With HSE06, we obtain for Sc5AgS8 in No. 216 (+0.5% isotropic strain within the (111) plane) a volume of 22.2 Å³ per atom.

Calculations on ZnHfO3 in No. 161 with CAM-B3LYP yield a volume of 11.6 Å³ per atom.

Calculations on Ga2BN3 in Imm2 with r2SCAN yield a volume of 9.4 Å³ per atom.

In experiments on P (Cmce), the volume is 19.03 Å³/atom (293 K, diffraction). Calculations on P in No. 10 with vdW-DF yield a volume of 22.9 Å³ per atom.

Calculations on YSiTe3 in No. 162 with PBEsol yield a theoretical band gap of 0.86 eV.

Calculations on Zr2OsSi2 in No. 12 (keeping the Zr2FeSi2 lattice) with MACE-MPA-0 (machine-learned potential) yield a bulk modulus of 242 GPa.

With r²SCAN+D3(BJ), we obtain for CTe2 in No. 167 a density of 4.269 g/cm³, a mean distance to the nearest neighbour of 1.904 Å, a lattice constant a of 13.09 Å, a lattice constant c of 16.81 Å and a mean distance from the Te site to its first shell of neighbours of 1.904 Å.

With HSE06, we obtain for Ba2La2Cu2Se3S3 in Pm (+4.5% biaxial strain in the (001) plane) a theoretical smallest direct gap of 2.030 eV, an energy relative to the unstrained cell of 29.39 meV/atom and a mean in-plane stress, positive in tension of 3.364 GPa.

Calculations on ZnY2Pd3 in No. 123 (keeping the MgY2Pd3 lattice) with LDA (remark: doubtful: the k-mesh, or the interpolation on it, may be too coarse) yield a density of states within about 0.2 eV of the Fermi level of 0.544 states/eV per atom.

Experimentally, Y3GaO6 (Cmc21) at ambient pressure has a band gap of 5.49 eV (powder, UV-visible absorption). Calculations on Y3GaO6 in No. 36 (P = 2.5 GPa) with HSE06 yield a theoretical smallest direct gap of 5.600 eV and a median energy of the optical transitions of 11.01 eV.

Calculations on Y2TaNbO8 in P2 with r2SCAN yield a density of 6.542 g/cm³, a mean distance to the nearest neighbour of 1.974 Å, a lattice constant a of 5.115 Å, a lattice constant b of 5.447 Å, a lattice constant c of 5.311 Å and a β of the conventional cell of 96.14 °.

Calculations on VRuPdSi3 in No. 25 (keeping the VRuCoSi3 lattice) with HSE06 yield a density of states within about 0.2 eV of the Fermi level of 0.296 states/eV per atom.

Calculations on C8H14O4 in P1 with rVV10 yield a lattice constant a of 5.588 Å, a lattice constant b of 6.155 Å, a lattice constant c of 6.500 Å, a density of 1.375 g/cm³, a mean distance to the nearest neighbour of 1.104 Å and a shortest distance from C to its first shell of neighbours of 1.097 Å.

With PBEsol, we obtain for Cu2CaSiS3Se in No. 8 a transverse speed of sound in a polycrystal of 2.204 km/s and an elastic Debye temperature of 272.5 K.

With HSE06+D3, we obtain for C8H4N2Se2 in No. 14 (P = 1 GPa) (remark: without LO-TO splitting) a highest zone-center phonon of 3230 cm⁻¹.

Calculations on ordered Mg0.5Hg0.5SnAs2 in No. 82 with GAM yield a bulk modulus of 39 GPa.

Calculations on BaCu2TiS4 in No. 23 (P = 1.5 GPa) with r2SCAN yield a hole mass (harmonic mean over directions) of 0.489 m_e.

Calculations on ordered Sr0.5Ca0.5CuAs in No. 164 (+1.5% axial strain in the [0001] direction) with r2SCAN yield a lattice constant a of 4.197 Å, a lattice constant c of 8.379 Å, a density of 5.256 g/cm³, a mean distance to the nearest neighbour of 2.680 Å, a shortest distance from Ca to its first shell of neighbours of 3.122 Å and a longest distance from Ca to its first shell of neighbours of 3.144 Å.

Calculations on Ta7In in Cmmm (at 3 GPa) with r2SCAN yield a lattice constant a of 6.592 Å, a lattice constant b of 13.05 Å, a lattice constant c of 3.381 Å, a density of 15.77 g/cm³ and a mean distance to the nearest neighbour of 2.839 Å.

Calculations on Ba2CuAgSb2 in P-6m2 (-1% uniaxial strain along [11-20]) with HSE06 yield a theoretical smallest direct gap of 0.877 eV, an energy relative to the unstrained cell of 0.807 meV/atom and a uniaxial stress, positive in tension of -0.888 GPa.

With rev-vdW-DF2, we obtain for Cu2CrSe4 in No. 111 (remark: doubtful: the gap is so narrow that the bands may be crossed or inverted) a theoretical band gap of 0.03 eV.

When Pb3O4 (P42/mbc) at ambient pressure is measured, the volume is 18.20 Å³/atom (293 K, diffraction). Calculations on Pb3O4 in No. 55 (P = 9 GPa) with HSE06 yield a volume of 15.0 Å³ per atom.

Calculations on In4AlN3P2 in No. 8 with r2SCAN yield a lattice constant a of 12.26 Å, a lattice constant b of 3.685 Å, a lattice constant c of 9.200 Å, a density of 5.520 g/cm³, a mean distance to the nearest neighbour of 2.153 Å and a β of the conventional cell of 121.3 °.

With r2SCAN, we obtain for LuAgMo2O8 in No. 164 (P = 20 GPa) a hole mass (harmonic mean over directions) of 2.645 m_e.

Experiment gives unstrained MnPd (CuAuI type, P4/mmm) an ordered moment of 4.4 μB (for Mn, 298 K, neutron diffraction). With PBEsol+SOC, we obtain for CsCl-type MnPd (-1.2% isotropic strain within the (001) plane) (remark: not the ground state) a density of states within about 0.2 eV of the Fermi level of 0.555 states/eV per atom, a largest spin moment on one atom of 3.879 μB and a largest orbital moment on one atom, in size of 0.029 μB.

In the lab, Al4CO4 (orthorhombic) shows a refractive index of 1.985 (at 589 nm, least principal value). With r²SCANh, we obtain for Al4CO4 in No. 36 an onset of strong absorption (10 per μm) of 5.975 eV, a reflectance at 589 nm of 7.628 %, a refractive index at 589 nm of 1.763, an extinction coefficient at 589 nm of 0.000, a refractive index at 193 nm of 2.165 and an extinction coefficient at 193 nm of 0.181.

Calculations on C5H5NO3S in No. 14 with HSE03 yield a theoretical smallest direct gap of 4.071 eV.

Calculations on HfScAl in No. 194 with LDA yield a formation energy of -0.24 eV per atom.

Experiment gives WC (P-6m2) a formation enthalpy of -38.09 kJ/mol (298 K). With rSCAN, we obtain for WC in No. 129 a formation energy of 0.19 eV per atom.

In experiments on MnGe (B20 cubic, P213), the ordered moment is 1.83 μB (for Mn, 10 K, neutron powder diffraction). Calculations on MnGe in No. 191 with LDA yield a density of states within about 0.2 eV of the Fermi level of 0.903 states/eV per atom, a spin polarisation near the Fermi level of 40.77 % and a largest spin moment on one atom of 1.552 μB.

With PBEsol, we obtain for Y3SiN in Cmcm a volume of 20.2 Å³ per atom.

With BLYP+D3(BJ), we obtain for B2Br3I3 in Pm (at 6 GPa) a volume of 25.4 Å³ per atom.